DFT results

We ran DFT (PBEsol) on CsPbI2Br (Pmmm) (started as P21/m) and found that its calculated band gap is 2.09 eV.

We ran r2SCAN meta-GGA on the magnesium cadmium zinc oxide MgCd2ZnO4 (Pm) (+1.8% shear strain between [100] and [010]) and found that its calculated band gap is 0.94 eV.

When the tin platinum sulfide SnPtS4 (C2/m) (+1.5% biaxial strain in the (001) plane) is calculated with GW (G₀W₀@PBE), the calculated band gap is 1.40 eV.

When SrTi2GeO6 (P4/mmm) (on the lattice of SrTi2SnO6) is calculated with HSE06 hybrid DFT, the calculated band gap is 3.39 eV.

We ran DFT (PBEsol) on the indium gallium arsenide InGa2As3 (P3m1) (on the lattice of InGa2P3) and found that its calculated band gap is 0.45 eV.

When MoTi3Si2Ge2 (Pmm2) is calculated with WC, the calculated band gap is 0.00 eV.

We ran DFT (PBEsol) on Sr3Co2O5Cl2 (I4/mmm) (+2% biaxial strain in the (001) plane) and found that its calculated band gap is 0.00 eV.

When Pb3TaPO8 (R3m) is calculated with HSE06 hybrid DFT, the calculated band gap is 3.95 eV.

When PbFCl-type SrFCl (+3% uniaxial strain along [100], other dimensions held) is calculated with DFT (PBEsol), the calculated band gap is 5.75 eV.

When the zinc indium aluminum oxide Zn3InAlO6 (R3m) is calculated with DFT (PBEsol), the calculated band gap is 1.34 eV.

We ran TPSS on Co3NiSn2 (Amm2) and found that its calculated band gap is 0.00 eV.

We ran r²SCAN+rVV10 on GaN (P63/mmc) (at 1.5 GPa) and found that its calculated band gap is 1.80 eV. When GaN (P63mc) at ambient pressure is measured, the band gap is 3.4 eV (bulk).

When Ge2SbScTe5 (P3m1) is calculated with HSE06 hybrid DFT, the calculated band gap is 0.64 eV.

When double perovskite Ba2ScNbO6 (+0.8% biaxial strain in the (001) plane) is calculated with HSE06 hybrid DFT, the calculated band gap is 4.18 eV.

When SiC3O8 (C2) is calculated with r2SCAN meta-GGA, the calculated band gap is 7.56 eV.

We ran DFT-LDA on BaBrI (P3m1) and found that its calculated band gap is 3.53 eV. When BaBrI (Pnma) is measured, the optical gap is 5.35 eV (exciton peak in VUV luminescence excitation spectrum).

We ran GW (G₀W₀@PBE) on NaBiSeTe (R3m) and found that its calculated band gap is 1.74 eV.

When ThCr2Si2-type BaPd2As2 is calculated with RPBE, the calculated band gap is 0.00 eV. Experimentally, it has a band gap of 0 eV (a metal, no gap).

We ran AM05 on the lead lanthanum tin oxide PbLaSn2O6 (R32) and found that its calculated band gap is 0.00 eV.

When Ta2Si2CGe3 (Cmm2) (at 12 GPa) is calculated with r2SCAN meta-GGA, the calculated band gap is 0.00 eV.

When W2CoB2 (Immm) is calculated with DFT (PBEsol), the calculated band gap is 0.00 eV.

When GeSi5C6 (P3m1) (+1.5% uniaxial strain along [11-20]) is calculated with DFT (PBE), the calculated band gap is 1.70 eV.

We ran DFT-LDA on GeSi3C3Sn (P3m1) (+1% biaxial strain in the (0001) plane) and found that its calculated band gap is 0.00 eV.

We ran DFT (PBEsol) on CaMg4Sc intermetallic (P-6m2) (on the lattice of CaMg4Yb) and found that its calculated band gap is 0.00 eV.

We ran GFN1-xTB (tight binding) on Mo4SSe6Te (Pm) (remark: doubtful: it relaxed to a cell whose proportions differ from the given one's by over 8%) and found that its calculated band gap is 0.86 eV.

When Pt3NiAl4 intermetallic (R3) (-2.4% biaxial strain in the (0001) plane) is calculated with DFT (PBEsol), the calculated band gap is 0.00 eV.

We ran optB88-vdW on MnNi intermetallic (Amm2) (+1% uniaxial strain along [010]) and found that its calculated band gap is 0.00 eV. Experimentally, unstrained MnNi (L1_0, P4/mmm) has a band gap of 0 eV (a metal, no gap).

When Sn2Ge2SeSTe2 (Pm) (+3% biaxial strain in the (001) plane) is calculated with DFT-LDA (remark: doubtful: the gap is so narrow that the bands may be crossed or inverted), the calculated band gap is 0.05 eV.

When Zn2SnSiO6 (R3) is calculated with PBE0@PBE, the calculated band gap is 4.62 eV.

When the gallium aluminum antimonide GaAl2Sb3 (P3m1) (-2.4% uniaxial strain along [0001]) is calculated with RPBE+D3, the calculated band gap is 0.28 eV.

We ran GW (G₀W₀@PBE) on rock salt KF (at 8 GPa) and found that its calculated band gap is 10.65 eV. Experimentally, KF (rock-salt, Fm-3m) at ambient pressure has a band gap of 11.0 eV (approximate).

When the sodium mercury oxide Na2HgO2 (I4/mmm) (+2.4% shear strain between [100] and [001]) is calculated with GW (G₀W₀@PBEsol), the calculated band gap is 3.46 eV.